DFT results

Task: estimate the PET-OMat-S (machine-learned potential) result for Ga2CaS4 [Cccm].
Answer: atomic volume 23 Å³/atom
In the lab, Ga2CaS4 (P21/c) shows a volume of 22.55 Å³/atom (270 K, diffraction).

Task: estimate the DFT (PBEsol) result for PdMoZr2 [P4/mmm].
Answer: θD^el 306.5 K

Task: estimate the DFT-LDA result for TiNiSb [F-43m].
Answer: theoretical energy gap 0.0 eV

Q: What does r2SCAN meta-GGA give for Ga4BAs5 [I-4m2] (remark: without LO-TO splitting)?
A: The highest-frequency Γ mode without LO–TO splitting is 576 cm-1.

Q: What does HSE06 hybrid DFT give for Ti2Ru [P-3m1]?
A: The DOS within ~0.2 eV of EF is 0.410 states/eV per atom, the spin polarization near the Fermi level is 15.02 % and the largest atomic spin magnetic moment is 1.447 Bohr magnetons.

Q: What does sX-LDA give for MgCaSrAsSb [Cmc2_1]?
A: The theoretical energy gap is 1.3 eV.

Q: What does r2SCAN meta-GGA give for AgScBaTe2Se [Cmcm]?
A: The electron effective mass is 0.60 m_e.

Task: estimate the DFT (PBEsol) result for In2Al2GaBAs6 [Cm].
Answer: atomic volume 23 Å³/atom